Calculated properties

V$_{2}$MoO$_{8}$ in Cmm2 by DFT (r2SCAN) -> lattice parameter a 3.655 Å, cell parameter along the b axis 19.21 Å, c-axis lattice parameter 4.072 Å, ρ$_{calc}$ 3.784 g cm⁻³, mean distance to the closest neighbouring atom 1.729 Å, minimum first-shell distance around V 1.599 Å [measured: a = 3.62, b = 19.4, c = 4.13 Å (diffraction, on the paper's own axes)]
Fe2Pd3Ni3 in Pm, -0.75% biaxial strain in the (001) plane by DFT (PBEsol) -> lattice parameter a 4.392 Å, cell parameter along the b axis 2.616 Å, c-axis lattice parameter 8.695 Å, ρ$_{calc}$ 10.32 g cm⁻³, mean distance to the closest neighbouring atom 2.503 Å, minimum first-shell distance around Fe 2.451 Å
ordered In$_{0.875}$Ga$_{0.125}$Se$_{0.625}$S$_{0.375}$ in P3m1, P = 1.5 GPa by HSE06+D3 -> lattice parameter a 3.890 Å, c-axis lattice parameter 32.63 Å, ρ$_{calc}$ 5.300 g cm⁻³, mean distance to the closest neighbouring atom 2.557 Å, minimum first-shell distance around Se 2.601 Å, maximum first-shell bond length around selenium 2.603 Å
ordered HgSe$_{0.5}$Te$_{0.5}$ in P$\bar{4}$m2, P$\bar{4}$m2 ordering, 67% unlike pairs by DFT (r2SCAN) -> lattice parameter a 4.526 Å, c-axis lattice parameter 12.72 Å, ρ$_{calc}$ 7.744 g cm⁻³, mean distance to the closest neighbouring atom 2.740 Å
trirutile Ta$_{2}$VO$_{6}$, +3% isotropic strain within the (001) plane by DFT (r2SCAN) (remark: not the ground state) -> lattice parameter a 4.923 Å, c-axis lattice parameter 8.950 Å, ρ$_{calc}$ 7.792 g cm⁻³, mean distance to the closest neighbouring atom 2.004 Å, minimum first-shell distance around Ta 1.981 Å, maximum first-shell bond length around tantalum 2.044 Å [measured: unstrained Ta2VO6 (P42/mnm): a = 4.667, c = 9.129 Å (diffraction)]
Rb2GeBr2I2 in I4/mmm, -1% biaxial strain in the (001) plane by hybrid DFT (HSE06) -> lattice parameter a 5.480 Å, c-axis lattice parameter 18.58 Å, ρ$_{calc}$ 3.911 g cm⁻³, mean distance to the closest neighbouring atom 3.099 Å, minimum first-shell distance around Ge 2.740 Å, maximum first-shell bond length around germanium 3.022 Å
Y5Ge2O12 in C2/m by DFT (r2SCAN) -> lattice parameter a 12.24 Å, cell parameter along the b axis 5.732 Å, c-axis lattice parameter 7.203 Å, ρ$_{calc}$ 5.376 g cm⁻³, mean distance to the closest neighbouring atom 2.078 Å, lattice angle β of the conventional cell 107.1 °
Co$_{5}$Cu$_{3}$ in R$\bar{3}$m, +2.25% isotropic strain within the (0001) plane by DFT (PBEsol) -> lattice parameter a 5.055 Å, c-axis lattice parameter 12.02 Å, ρ$_{calc}$ 9.090 g cm⁻³, mean distance to the closest neighbouring atom 2.478 Å, minimum first-shell distance around Co 2.478 Å, maximum first-shell bond length around cobalt 2.528 Å
YCoNi$_{3}$Sn$_{6}$ in Cm by DFT (r2SCAN) -> lattice parameter a 9.352 Å, cell parameter along the b axis 9.474 Å, c-axis lattice parameter 6.685 Å, ρ$_{calc}$ 8.130 g cm⁻³, mean distance to the closest neighbouring atom 2.570 Å, lattice angle β of the conventional cell 134.4 °
CoPt3 in Pm-3m by DFT (PBEsol) -> lattice parameter a 3.828 Å, ρ$_{calc}$ 19.07 g cm⁻³, mean distance to the closest neighbouring atom 2.707 Å, minimum first-shell distance around Co 2.707 Å, maximum first-shell bond length around cobalt 2.707 Å [measured: a = 3.831 Å (Cu3Au (L1_2) type, ordered at 700 C)]
Fe$_{10}$CoNi in P$\bar{1}$ by DFT (r2SCAN) -> lattice parameter a 4.740 Å, cell parameter along the b axis 5.694 Å, c-axis lattice parameter 6.211 Å, ρ$_{calc}$ 8.080 g cm⁻³, mean distance to the closest neighbouring atom 2.455 Å
Hf$_{5}$Bi$_{4}$ in I4/m, +1.6% isotropic strain within the (001) plane by DFT (r2SCAN) -> lattice parameter a 11.24 Å, c-axis lattice parameter 3.805 Å, ρ$_{calc}$ 11.94 g cm⁻³, mean distance to the closest neighbouring atom 3.007 Å, minimum first-shell distance around Hf 2.989 Å, maximum first-shell bond length around hafnium 3.805 Å
Sr2Zn3Ga4Pb in P-4m2, +1.6% uniaxial strain along [110] by DFT (r2SCAN) -> lattice parameter a 4.470 Å, c-axis lattice parameter 11.04 Å, ρ$_{calc}$ 6.455 g cm⁻³, mean distance to the closest neighbouring atom 2.750 Å, minimum first-shell distance around Sr 3.364 Å, maximum first-shell bond length around strontium 3.971 Å
ordered Hg$_{0.4}$Zn$_{0.6}$Te in I$\bar{4}$m2, -3% isotropic strain within the (001) plane by DFT (r2SCAN) -> lattice parameter a 4.304 Å, c-axis lattice parameter 32.83 Å, ρ$_{calc}$ 6.747 g cm⁻³, mean distance to the closest neighbouring atom 2.689 Å, minimum first-shell distance around Te 2.634 Å, maximum first-shell bond length around tellurium 2.813 Å
LaSH in P-6m2, at 3 GPa by hybrid DFT (HSE06) -> lattice parameter a 3.953 Å, c-axis lattice parameter 3.887 Å, ρ$_{calc}$ 5.429 g cm⁻³, mean distance to the closest neighbouring atom 2.521 Å, minimum first-shell distance around H 2.282 Å, maximum first-shell bond length around hydrogen 2.282 Å
Cs$_{3}$TeO$_{3}$F$_{3}$ in R3 by DFT (r2SCAN) -> lattice parameter a 6.743 Å, c-axis lattice parameter 16.45 Å, ρ$_{calc}$ 4.856 g cm⁻³, mean distance to the closest neighbouring atom 2.267 Å